DFT results

Mg3ZnO4 in P-43m by vdW-DF3-opt1 -> theoretical min. direct gap 2.738 eV
Li2CdSiSe2Te2 in Fmm2 by MGGAC -> theoretical min. direct gap 1.985 eV
K2PtBr4 (potassium tetrabromoplatinate(II)) in P4/mmm by HSE06@PBE -> theoretical min. direct gap 2.780 eV
GaBP2 in P3m1, -1% uniaxial deformation along [1-100] by HSE06 hybrid DFT -> theoretical min. direct gap 1.816 eV
magnesium phosphide MgP in I4/mmm by B1WC -> theoretical min. direct gap 1.159 eV
indium gallium nitride InGa2N3 in Imm2 by DD-PBE0 -> theoretical min. direct gap 1.641 eV
ordered Hg0.2Zn0.8Te in I-4m2, applied [100]–[001] shear of +1.2% by DFT-LDA -> theoretical min. direct gap 0.447 eV
Cu2CdGeTe4 in I-42m, +0.8% uniaxial deformation along [001] by evGW@r2SCAN -> theoretical min. direct gap 0.370 eV
BaCd2S3 in Immm by TPSS -> theoretical min. direct gap 1.071 eV
CdAt2 in R-3m, at 2 GPa by HSE06+D3 -> theoretical min. direct gap 2.285 eV
BeGeN2 in I-42d, -0.8% biaxial strain in the (100) plane by DSH -> theoretical min. direct gap 5.052 eV; vs measured: unstrained BeGeN2 (Pmc21): band gap 4.9 eV (powder, diffuse reflectance)
NiAs-type magnesium selenide, +2% (0001) biaxial strain by HLE17 -> theoretical min. direct gap 2.806 eV; vs measured: unstrained MgSe (zincblende, F-43m): band gap 4.0 eV
CsAlC2O6 in R-3 by DD-r2SCANH -> theoretical min. direct gap 8.925 eV
antiperovskite Ca3SnO in Pm-3m, +1.5% (110) biaxial strain by r2SCAN+D3(BJ) (remark: doubtful: the gap is so narrow that the bands may be crossed or inverted) -> theoretical min. direct gap 0.090 eV
GeBi2Te4 in R-3m by DD-r2SCANH -> theoretical min. direct gap 1.005 eV; vs measured: band gap 0.2 eV (0 K)
InAlPSb in Pmm2, -2% biaxial strain in the (001) plane by GGA-PBEsol -> theoretical min. direct gap 0.225 eV